Computed values

r2SCAN meta-GGA predicts that rock-salt HfC (space group Fm-3m) has an average volume per atom of 12 A^3/atom.
r2SCAN meta-GGA predicts that rock-salt YSe (space group Fm3̄m) has an average volume per atom of 24 A^3/atom. Measurements on YSe (Fm-3m) find a volume of 23.76 Å³/atom (diffraction).
r2SCAN meta-GGA predicts that Sr₂BiOsO₆ (space group C2/m) has an average volume per atom of 14 A^3/atom.
r²SCAN+rVV10 gives CaSbO₂Cl (space group P2₁/m) an average volume per atom of 19 A^3/atom.
r2SCAN meta-GGA gives V₂InC (space group P6₃/mmc) an average volume per atom of 13 A^3/atom.
r²SCANh predicts that orthorhombic MgB₁₂C₂ has an average volume per atom of 7 A^3/atom.
r2SCAN meta-GGA predicts that Na₄TeO₅ (space group P1̄) has an average volume per atom of 12 A^3/atom. Experimentally, Na4TeO5 (P-1) has a volume of 11.88 Å³/atom (diffraction).
r2SCAN meta-GGA gives MnAu₃ (space group P6₃/mmc) an average volume per atom of 17 A^3/atom.
r²SCAN+rVV10 predicts that NaCl-type BaS has an average volume per atom of 33 A^3/atom. When it is measured, the volume is 32.58 Å³/atom (diffraction).
r²SCAN+U+rVV10 gives Na2Cu(SO4)2·6H2O (space group P21/c) an average volume per atom of 9 A^3/atom. Experiment gives Na2Cu(SO4)2·6H2O (P21/c) a volume of 10.97 Å³/atom (291 K, diffraction).
r2SCAN meta-GGA predicts that AgAsO₂ (space group P2₁) has an average volume per atom of 15 A^3/atom.
r2SCAN meta-GGA gives Pr₄FeSn₈ (space group Pmm2) an average volume per atom of 27 A^3/atom.
r2SCAN meta-GGA gives ThNi₂In₂ (space group P4/nmm) an average volume per atom of 20 A^3/atom.
r2SCAN meta-GGA predicts that orthorhombic LaTiO3 (space group Pnma) has an average volume per atom of 12 A^3/atom. Measurements on it find a volume of 12.52 Å³/atom (diffraction).
r2SCAN meta-GGA gives LaCoSb2 (space group P4/nmm) an average volume per atom of 25 A^3/atom.
r2SCAN meta-GGA gives Ca2Ga7Ge (space group P4mm) an average volume per atom of 20 A^3/atom.
HSE06 hybrid DFT predicts that BiMn₂O₅ (space group Pbam) has an average volume per atom of 12 A^3/atom. Experiment gives it a volume of 11.59 Å³/atom (diffraction).
HSE06 hybrid DFT predicts that BaFe2(SeO3)4 (space group P2/c) has an average volume per atom of 15 A^3/atom. Experimentally, BaFe2(SeO3)4 (P2/c) has a volume of 14.66 Å³/atom (diffraction).
r²SCAN+U gives La₃Mo₁₄O₃₀ (space group P1) an average volume per atom of 12 A^3/atom.
r²SCAN+U predicts that Ca₄MnO₅ (space group I4/m) has an average volume per atom of 13 A^3/atom.
HSE06 hybrid DFT predicts that karrooite (MgTi2O5) (space group Cmcm) has an average volume per atom of 11 A^3/atom. As measured, it has a volume of 11.37 Å³/atom (diffraction).
r2SCAN meta-GGA gives Si₃As₄ (space group P4̄3m) an average volume per atom of 22 A^3/atom.
r²SCAN+U+rVV10 gives Fe(OH)2 (space group P-3m1) an average volume per atom of 8 A^3/atom. In experiments on Fe(OH)2 (Cmcm), the volume is 7.45 Å³/atom (diffraction).
r2SCAN meta-GGA gives Mn₃SiC (space group R3̄m) an average volume per atom of 12 A^3/atom.